According to DFT-r2SCAN, Zr3NiO (Cmcm) (+0.75% biaxial strain in the (010) plane) has a volume of 16.2 A^3/atom.
At the vdW-DF3-opt2 level, HfNbSe4 (P-3m1) shows a volume of 23.0 A^3/atom.
According to DFT-PBEsol, Tm3PbSi (Pm-3m) has a volume of 30.4 A^3/atom.
According to MACE-MPA-0 (machine-learned potential), Zr3Ti3GaBi2 (P-62m) (+0.8% biaxial strain in the (0001) plane) has a volume of 20.9 A^3/atom.
According to DFT-r2SCAN, Ca2Rh3Pt (R-3m) (at 5 GPa) has a volume of 17.3 A^3/atom.
At the rev-vdW-DF2 level, Cu2V2Se3S3 (Pm) (+0.75% uniaxial strain along [001]) shows a volume of 17.9 A^3/atom.
At the MACE-MPA-0 (machine-learned potential) level, Rb2Al2Se3S (P1) (at 4 GPa) shows a volume of 26.8 A^3/atom.
According to r²SCAN+D3(BJ), CO2 (Pa-3) (at 3 GPa) has a volume of 11.8 A^3/atom. As measured, CO2 (Pa-3) at ambient pressure has a volume of 14.82 Å³/atom (150 K, diffraction).